Calculations on AlBiLa$_2$O$_6$ (space group R-3) with WC yield a harmonic average of the effective mass of holes over crystal directions of 2.010 m₀.

With r²SCAN, we obtain for B$_3$Ga$_2$P$_5$ (space group Imm2) ([001] axis strained uniaxially by +2.4%) a harmonic average of the effective mass of holes over crystal directions of 0.300 m₀.

Calculations on Ba2LuMn4O8 (space group Cmmm) with PBE+U yield a V/N of 14.8 Å^3/atom.

Calculations on ordered Mg$_{0.25}$Cd$_{0.5}$Zn$_{0.25}$Te (space group Cm) with GGA-PBEsol yield a V/N of 32.4 Å^3/atom.

Calculations on delta2-molybdenum mononitride with PET-OMat-S (machine-learned potential) yield a lowest optical-branch frequency at the BZ center (negative for an imaginary mode) of 155.6 1/cm.

Experiment gives BaSnO3 (Pm-3m) a volume of 13.87 Å³/atom (diffraction). With GGA-PBE, we obtain for perovskite barium metastannate a V/N of 14.7 Å^3/atom.

Calculations on AlGaHgSe$_4$ (space group I-4) with GGA-PBEsol yield a harmonic average of the effective mass of holes over crystal directions of 0.288 m₀.

With GGA-PBE, we obtain for TaWMo (space group Fmm2) (+3% biaxial strain in the (001) plane, other dimensions held) a mean nearest-neighbour (NN) spacing of 2.767 Å, a shortest center-to-vertex distance in the W coordination polyhedron of 2.738 Å and a longest W–X distance (X = first-shell neighbor) of 2.884 Å.

Calculations on Hg$_2$MnS$_3$ (space group I-4m2) with PET-OMat-S+D3(BJ) (machine-learned potential) yield a formation energy per atom of -0.35 eV atom⁻¹.

With PET-MAD-S 1.6 (machine-learned potential), we obtain for AlCuP$_4$Sn$_2$ (space group I-4) a formation energy per atom of -0.27 eV atom⁻¹.

Calculations on ordered Ga$_{1.5}$Al$_{0.5}$S$_3$ (space group R3) with GGA-PBEsol yield a V/N of 17.7 Å^3/atom.

Calculations on ordered InTe$_{0.5}$Se$_{0.5}$ (space group P4/mmm) (at 1.5 GPa) with LDA (remark: doubtful: the k-mesh, or the interpolation on it, may be too coarse) yield an electronic density of states near the Fermi level (within about 0.2 eV) of 0.542 states/eV per atom and an average v$_F$ of 6.271 10⁵ m/s.

With SevenNet-l3i5 (machine-learned potential), we obtain for CuInSe$_2$ (copper indium selenide) (space group Pmn2$_1$) ((010) in-plane biaxial strain of +1%) an elastic strain energy of 1.276 meV atom⁻¹ and an average in-plane normal stress (+ tensile, − compressive) of 0.804 GPa.

Calculations on a 2D slab of CdO$_6$Sn$_5$ (using the MgSn$_5$O$_6$ cell parameters) with GGA-PBEsol yield a calculated minimum direct band gap of 1.579 eV.

Calculations on Heusler Fe$_2$SnTi (ε$_{biax}$ = -2.4% in the (001) plane, all other strains zero) with AM05 yield an electronic density of states near the Fermi level (within about 0.2 eV) of 0.244 states/eV per atom and an average v$_F$ of 1.640 10⁵ m/s.

With r²SCAN, we obtain for Ba$_2$NbO$_6$Zr (space group P4/mmm) (initial space group P4/mmm) an electronic density of states near the Fermi level (within about 0.2 eV) of 0.234 states/eV per atom.